Computed values

| compound | symmetry | case | functional | remark | result | observed |
|---|---|---|---|---|---|---|
| WY2O6 | C2/m | - | HSE06 | - | calculated lowest direct bandgap 3.476 eV | - |
| C6H14F2N2O10Sn2 | P-1 | at 1 GPa | HSE06 | - | calculated VBM–CBM gap 3.89 eV | - |
| NiCoFeMn | I-4m2 | under an applied pressure of 12 GPa | PBEsol | - | calculated VBM–CBM gap 0.00 eV | - |
| Bi2Te3 | R-3c | - | HSE06 | - | calculated VBM–CBM gap 0.85 eV | Bi2Te3 (rhombohedral tetradymite, R-3m): band gap = 0.17 eV |
| C2H8MgN2O4Te2 | P2_1/c | under an applied pressure of 8 GPa | r2SCAN+D3(BJ) | - | mean atomic volume 10.5 Å3/atom | - |
| LaBaNaBr6 | P3 | ε_biax = -0.5% in the (0001) plane | M08-HX | - | calculated lowest direct bandgap 7.256 eV | - |
| Mo3V2Nb4 | P-3m1 | - | PET-OMat-S (machine-learned potential) | - | bulk modulus K 193 GPa | - |
| Cu2Ag | Cmcm | strained +3% in shear between [100] and [010] | r²SCAN | - | DOS near EF (about ±0.2 eV) 0.291 states/eV per atom; total energy per atom referenced to zero strain 2.295 meV atom⁻¹; τ 1.793 GPa | - |
| Nb2Sr2O7 | Cmc2_1 | -3% [100] uniaxial strain, lateral dimensions fixed | r²SCAN | - | average electron effective mass 1.17 m₀ | - |
| Ca4NiSe6 | R-3c | - | PBEsol | - | elastic stiffness c44 10.96 GPa; Poisson's ratio (Hill) 0.355; vL (polycrystal) 3.599 km s⁻¹; polycrystalline transverse sound velocity 1.708 km s⁻¹; θD^el 200.7 K | - |
| CH6BF4N3 | R3m | at 4 GPa | rVV10 | - | orientationally averaged effective hole mass (harmonic average) 2.731 m₀ | - |
| ferroelectric TaLiO3 | R3c | +1% uniaxial strain parallel to [1-100] | r2SCAN0 | - | calculated VBM–CBM gap 6.36 eV | unstrained TaLiO3 (near-stoichiometric ferroelectric TaLiO3, R3c): optical gap = 4.7 eV (UV-visible-NIR absorption) |
| rhombohedral BiAlO3 | R3c | +1.2% uniaxial strain along [11-20] | HSE06 | - | calculated lowest direct bandgap 4.103 eV; orientationally averaged effective hole mass (harmonic average) 1.842 m₀; total energy per atom referenced to zero strain 0.895 meV atom⁻¹; stress along the uniaxial loading direction (positive for tension) 2.358 GPa | - |
| Sb2O3 | Pmmn | - | MACE-MPA-0 (machine-learned potential) | doubtful: it includes the strain energy of another functional's geometry | formation energy from the elements -1.32 eV/atom | Sb4O6 (cubic, Fd-3m): formation enthalpy = -1409.2 kJ/mol (298 K) |
| Ga3AlZn4Ca2 | C222 | - | r²SCAN | - | formation energy from the elements -0.36 eV/atom | - |
| Mg2MoInO6 | R3 | - | MS1 | - | mean atomic volume 11.2 Å3/atom | - |